{"compound": "H2Cd2O2BrCl (11-20) surface", "space_group": "P3m1", "system": "5.5 Å slab", "method": "DFT (r2SCAN)", "E_vac − E_CBM [eV]": 3.95}
{"compound": "Al2InGaN4", "space_group": "Cm", "method": "DFT (PBE)", "reciprocal of the direction-averaged inverse hole effective mass [m_e]": 0.635, "ω_max(Γ) of the simulation cell [cm^-1]": 694.0, "energy relative to the composition-weighted average of In3GaN4 and Al3GaN4 in their Cm forms [meV atom⁻¹]": 51.02}
{"compound": "WMoO6", "space_group": "P4/nmm", "system": "N substituting for O (next to 1 W), 1 in 24", "method": "WC", "calculated energy separation between the highest filled and lowest empty states [eV]": 0.000}
{"compound": "skippenite (Bi2Se2Te)", "system": "2D slab, 1L", "method": "PET-OMat-S+D3(BJ) (machine-learned potential)", "cleaving energy [J/m^2]": 0.35}
{"compound": "CdZnIn4O8", "space_group": "I-4m2", "system": "N on the O site (next to 3 In and 1 Zn), on 1 of 16 sublattice sites", "method": "revPBE", "net magnetic moment of the simulation cell (spin only) [μB]": 1, "largest on-site spin moment [μB]": 0.547}
{"compound": "ZnBi", "space_group": "Pbca", "system": "(001) surface, 8.5 Å film", "method": "DFT (PBE)", "ionization potential [eV]": 4.11}
{"compound": "α-cristobalite SiO2", "space_group": "P41212", "expt.": "volume = 14.40 Å³/atom (338 K, diffraction)", "method": "Tersoff (force field)", "V/N [Å³ per atom]": 15.3}
{"compound": "Sr2HfZrO6", "space_group": "I4/m", "method": "DFT (PBE)", "ω_max(Γ) of the simulation cell [cm^-1]": 787.4}
{"compound": "ilmenite TiFeO3", "expt.": "formation enthalpy = -1246.4 kJ/mol (298 K)", "method": "DFT (PBE)", "formation energy from the elements [eV per atom]": -2.23}
{"compound": "ordered GaSe0.25S0.75", "space_group": "Imm2", "method": "r2SCAN+D3(BJ)", "calculated maximum gap around the Fermi energy [eV]": 1.731, "calculated energy separation between the highest filled and lowest empty states [eV]": 1.731}
{"compound": "ZrTaC2", "space_group": "P4/mmm", "method": "DFT (PBE)", "lattice constant a [Å]": 3.247, "c-axis lattice parameter [Å]": 4.565, "mass per unit volume [g/cm3]": 10.22, "⟨d_NN⟩ [Å]": 2.282, "minimum nearest-neighbour distance [Å]": 2.282}
{"compound": "TaW2", "space_group": "Fmmm", "system": "(001) surface, 6.8 Å film", "method": "DFT (PBEsol)", "remark": "doubtful: it includes the strain energy of another functional's geometry", "surface energy per unit area [J/m^2]": 3.65}
{"compound": "zinc germanium nitride (11-20) surface", "space_group": "R3m", "system": "8.1 Å slab", "method": "DFT (PBE)", "surface energy per unit area [J/m^2]": 1.09}
{"compound": "CaSn3Se4", "space_group": "Pm-3m", "method": "MACE-MPA-0+D3(BJ) (machine-learned potential)", "K_0 [GPa]": 54}
{"compound": "CdI2-type platinum diselenide", "method": "DFT (PBE)", "electronic DOS in a window of about ±0.2 eV centered on the Fermi energy [states/eV per atom]": 0.240, "⟨v_F⟩ [10⁵ m/s]": 4.750}
{"compound": "PdAuCu2Sn2", "space_group": "I4mm", "method": "DFT (PBE)", "lattice constant a [Å]": 4.006, "c-axis lattice parameter [Å]": 13.41, "mass per unit volume [g/cm3]": 10.31, "⟨d_NN⟩ [Å]": 2.696, "minimum nearest-neighbour distance [Å]": 2.650}
{"compound": "TiWGe2Si2 (110) surface", "space_group": "F222", "system": "6.2 Å slab", "method": "rev-vdW-DF2", "workfunction [eV]": 4.44}
{"compound": "YPt2Si2 (100) surface", "space_group": "P4/nmm", "system": "6.3 Å slab", "method": "DFT (PBEsol)", "electronic DOS in a window of about ±0.2 eV centered on the Fermi energy [states/eV per atom]": 0.716}
{"compound": "MgZnO2", "space_group": "R-3m", "system": "(11-20) surface, 6.1 Å film", "method": "PBE+D3(BJ)", "E_vac − E_CBM [eV]": 3.80}
{"compound": "zinc-blende cadmium oxide (110) surface", "system": "5.5 Å slab", "expt.": "CdO (Fm-3m): mean surface energy = 0.5 J/m² (rough surface enthalpy from heat of dissolution of powder, heat of solution calorimetry)", "method": "r2SCAN+D4", "remark": "doubtful: it includes the strain energy of another functional's geometry", "surface energy per unit area [J/m^2]": 0.99}
{"compound": "WTiO4", "space_group": "Imm2", "system": "(100) surface, 4.0 Å film", "method": "DFT (r2SCAN)", "remark": "doubtful: it includes the strain energy of another functional's geometry", "surface energy per unit area [J/m^2]": 0.49}
{"compound": "SnGe4Se2Te3 (010) surface", "space_group": "Cm", "system": "4.1 Å slab", "method": "rSCAN", "E_vac − E_CBM [eV]": 3.99}
{"compound": "MoPBr", "space_group": "P6_3mc", "system": "2D slab, 1L", "method": "optB88-vdW", "remark": "doubtful: it includes the strain energy of another functional's geometry", "formation energy from the elements [eV per atom]": -0.23}
{"compound": "CuPt-ordered In2PAs", "space_group": "R3m", "system": "neutral As interstitial, 28-atom cell, from the pure elements", "method": "PBE+D3", "remark": "doubtful: it includes the strain energy of another functional's geometry", "formation enthalpy [eV]": 3.04}
{"compound": "chalcopyrite MgSiP2", "space_group": "I-42d", "system": "(110) surface, 16.2 Å film", "method": "DFT (LDA)", "ionization potential [eV]": 5.68}
{"compound": "Na3AgI4", "space_group": "P-43m", "method": "DFT (r2SCAN)", "remark": "doubtful: it includes the strain energy of another functional's geometry", "energy relative to the composition-weighted average of AgI and NaI in their F-43m forms [meV atom⁻¹]": 6.594}
{"compound": "HfTaMoNb2C5", "space_group": "Imm2", "method": "DFT (PBE)", "remark": "doubtful: the cell and its end members may not have kept one structure", "energy relative to the composition-weighted average of HfTa2Nb2C5 and HfMo2Nb2C5 in their Imm2 forms [meV atom⁻¹]": -2.196}
{"compound": "Cd3ZnTe2Se2", "space_group": "Cmm2", "method": "DFT (PBE)", "energy relative to the composition-weighted average of Cd3ZnTe4 and Cd3ZnSe4 in their P-43m forms [meV atom⁻¹]": 15.45, "reciprocal of the direction-averaged inverse hole effective mass [m_e]": 0.151}
{"compound": "aluminum", "system": "(111) slab, approximately 12 Å thick, with Cu on the outermost Al sites", "method": "DFT (PBE)", "workfunction [eV]": 4.64}
{"compound": "CoNi2", "system": "(0001) slab, film thickness ~12 Å, {111}-oriented with respect to the parent cubic axes, Pt in place of the outermost Ni", "method": "DFT (PBEsol)", "⟨d_NN⟩ [Å]": 2.432, "out-of-plane distance between the outermost atoms [Å]": 10.44, "distance from a substituted site to the nearest host atom in the film [Å]": 2.648}
{"compound": "L12 NbZn3", "system": "Al on the Zn site, on 1 of 24 sublattice sites", "method": "DFT (PBEsol)", "ΔE_sub [eV]": -0.68}
{"compound": "ordered Al0.25Ga0.75F3", "space_group": "Im-3m", "method": "HSE06@PBE", "calculated band gap [eV]": 6.87}